HSE06@PBE gives rhombohedral YOF a calculated min. direct gap of 6.841 eV. Experimentally, it has a band gap of 7.2 eV (powder).
GW (G0W0@PBEsol) gives NaCl-type NaI a calculated min. direct gap of 5.720 eV. Experimentally, NaI (Fm-3m) has a band gap of 5.96 eV (from Wannier series limit, n=1 and 2 lines, optical exciton series).
r2SCAN+D3(BJ) gives LiN3 (space group R-3m, No. 166) a calculated min. direct gap of 4.547 eV.
PBE0@PBE predicts that tetragonal BaO2 (+2.4% biaxial strain in the (001) plane) has a calculated min. direct gap of 4.553 eV.
PBE0 gives w-BN (space group P6_3mc, No. 186) (at 6 GPa) a calculated min. direct gap of 10.78 eV. In the lab, BN (hexagonal layered, P63/mmc) shows a smallest direct gap of 6.36 eV (film, 300 K, photocurrent excitation spectroscopy).
GW (G0W0@PBE) predicts that MgHgS2 (space group P-4m2, No. 115) (-3% uniaxial strain along [001], other dimensions held) has a calculated min. direct gap of 2.069 eV.
PBEsol0 gives CdZnS2 (space group P-4m2, No. 115) a calculated min. direct gap of 3.203 eV.
PBE+D3(BJ) predicts that delta-HAlO2 (space group Pmn2_1, No. 31) (-1.5% biaxial strain in the (001) plane) has a calculated min. direct gap of 6.200 eV.
HSE03 predicts that delafossite CuScO2 (space group R-3m) has a calculated min. direct gap of 3.417 eV. When it is measured, the optical gap is 3.88 eV (3-layer polytype, powder, UV-vis absorption spectra).
DFT-PBEsol predicts that ZnTiO3 (space group R-3) (on the lattice of CdTiO3) has a calculated min. direct gap of 3.083 eV. As measured, unstrained ZnTiO3 (R-3) has a band gap of 3.06 eV.
WC gives GaAlN2 (space group P3m1) a calculated min. direct gap of 2.816 eV.
HSE06@PBE gives AlBN2 (space group Cm) (-1% biaxial strain in the (001) plane) a calculated min. direct gap of 4.796 eV.
DFT-PBE gives rock-salt BaSe (+1% biaxial strain in the (001) plane) a calculated min. direct gap of 2.422 eV. As measured, unstrained BaSe (NaCl structure, Fm-3m) has a smallest direct gap of 3.66 eV (2 K, at X).
SCAN gives tetragonal TlInSe2 (space group I4/mcm) a calculated min. direct gap of 0.935 eV. As measured, it has a smallest direct gap of 1.36 eV (TlSe type, single crystal, forbidden direct transition, extrapolated to zero pressure, optical absorption).
DFT-PBE predicts that TiSi2C3 (space group I-4m2, No. 119) has a calculated min. direct gap of 0.846 eV.
DFT-HSE06 predicts that antifluorite Na2S (at 3 GPa) has a calculated min. direct gap of 3.866 eV.
r2SCANh gives ceria (CeO2) (+2% biaxial strain in the (001) plane) a calculated min. direct gap of 3.001 eV. As measured, unstrained CeO2 (cubic fluorite, Fm-3m) has a smallest direct gap of 3.27 eV (powder, UV-vis absorption).
PBE0@PBE predicts that stishovite (SiO2) (space group P4_2/mnm, No. 136) (at 7.5 GPa) has a calculated min. direct gap of 8.676 eV. Measurements on SiO2 (P42/mnm) at ambient pressure find an optical gap of 8.75 eV (single crystal, 290 K, optical absorption threshold).
DFT-PBEsol predicts that Ga3P2As (space group I-4m2, No. 119) has a calculated min. direct gap of 1.269 eV.
PW91 predicts that Li2CN2 (space group I4/mmm) has a calculated min. direct gap of 3.780 eV.
HSE06@PBE predicts that Li2CaPbO4 (space group I-42m, No. 121) has a calculated min. direct gap of 3.083 eV.
DFT-PBE gives AlBP2 (space group P3m1) (-3% uniaxial strain along [1-100]) (remark: doubtful: the gap is so narrow that the bands may be crossed or inverted) a calculated min. direct gap of 1.087 eV.
optB88-vdW predicts that PtS (space group P42/mmc) (+1% uniaxial strain along [001]) has a calculated min. direct gap of 0.215 eV. In the lab, unstrained PtS (P42/mmc) shows an optical gap of 0.8 eV (300 K, direct).
DFT (LDA) predicts that NaInO2 (space group R-3m, No. 166) (+1% uniaxial strain along [0001]) has a calculated min. direct gap of 1.984 eV. When unstrained NaInO2 (rhombohedral delafossite, R-3m) is measured, the band gap is 3.9 eV (powder, diffuse reflectance spectroscopy).
PBE0@PBE predicts that GaAl2As2Sb (space group I-4m2, No. 119) has a calculated min. direct gap of 2.349 eV.
DFT-PBE predicts that dolomite CaMgC2O6 (at 8 GPa) has a calculated min. direct gap of 5.552 eV.
PBE+D3 gives LiC (space group Immm) (at 8 GPa) a calculated min. direct gap of 2.733 eV.
PBE+D3(BJ) gives B2NP (space group Amm2, No. 38) (-1.5% uniaxial strain along [100]) a calculated min. direct gap of 1.106 eV.
PBE+D3 predicts that zinc-blende GaAs (-4.5% biaxial strain in the (001) plane, other dimensions held) has a calculated min. direct gap of 1.145 eV. Experimentally, unstrained GaAs (sphalerite, F-43m) has a band gap of 1.43 eV (at Γ).
PBEsol+D3 predicts that K4ZnP2 (space group R-3m, No. 166) has a calculated min. direct gap of 1.066 eV.
RPBE gives sphalerite-type CdTe (-1% biaxial strain in the (001) plane) a calculated min. direct gap of 0.891 eV. When unstrained CdTe (F-43m) is measured, the band gap is 1.45 eV (bulk).
HSE06@PBE gives LaI3 (space group P6_3/m, No. 176) a calculated min. direct gap of 4.186 eV.